MACE-MPA-0 (machine-learned potential) predicts that Ga3 In1 Sb4 (space group #156) (remark: without LO-TO splitting) has a highest phonon wavenumber at q = 0 (without LO–TO splitting) of 199 cm-1.
PBE predicts that Br5 Na2 Rb3 (space group #139) (remark: without LO-TO splitting) has a highest phonon wavenumber at q = 0 (without LO–TO splitting) of 146 cm-1.
EAM (force field) predicts that NiAl (nickel monoaluminide) (space group #166) (+1.6% isotropic strain within the (0001) plane) (remark: without LO-TO splitting) has a highest phonon wavenumber at q = 0 (without LO–TO splitting) of 368 cm-1.
PBE gives gamma-titanium monoaluminide (+1% uniaxial deformation along [100]) (remark: without LO-TO splitting) a highest phonon wavenumber at q = 0 (without LO–TO splitting) of 296 cm-1.
r2SCAN+rVV10 gives As2Se3 (diarsenic triselenide) (space group #12) (remark: without LO-TO splitting) a highest phonon wavenumber at q = 0 (without LO–TO splitting) of 251 cm-1.
LDA predicts that Al2 As3 In1 (space group #156) (+2.4% uniaxial deformation along [0001]) (remark: without LO-TO splitting) has a highest phonon wavenumber at q = 0 (without LO–TO splitting) of 359 cm-1.
PBEsol predicts that GaP (space group R-3m) (+3.6% biaxial strain in the (0001) plane, other dimensions held) (remark: without LO-TO splitting) has a highest phonon wavenumber at q = 0 (without LO–TO splitting) of 438 cm-1. In experiments on unstrained GaP (zinc blende, F-43m), the highest zone-centre phonon is 367.3 cm⁻¹ (300 K, Raman scattering).
PET-OMat-S (machine-learned potential) gives Mn3 Ni3 Sn2 (space group #99) (remark: without LO-TO splitting) a highest phonon wavenumber at q = 0 (without LO–TO splitting) of 262 cm-1.
GFN1-xTB (tight binding) gives Ge1 Si3 (space group #156) (+1.6% strain along the [0001] axis, no transverse cell relaxation) (remark: without LO-TO splitting) a highest phonon wavenumber at q = 0 (without LO–TO splitting) of 435 cm-1. As measured, Si0.75Ge0.25 (diamond-type random alloy, Fd-3m) has a highest zone-centre phonon of 502 cm⁻¹ (film, 300 K, Raman scattering).
MACE-MPA-0 (machine-learned potential) gives La2 O6 Sc1 Ti1 (space group #123) (remark: without LO-TO splitting) a highest phonon wavenumber at q = 0 (without LO–TO splitting) of 690 cm-1.
PBE predicts that Cd1 Pb2 Se1 Te2 (space group #164) (remark: without LO-TO splitting) has a highest phonon wavenumber at q = 0 (without LO–TO splitting) of 129 cm-1.
rigid-ion Morse (force field) gives Ge1 O4 Sn1 (space group #65) (-1% isotropic strain within the (001) plane) (remark: without LO-TO splitting) a highest phonon wavenumber at q = 0 (without LO–TO splitting) of 941 cm-1.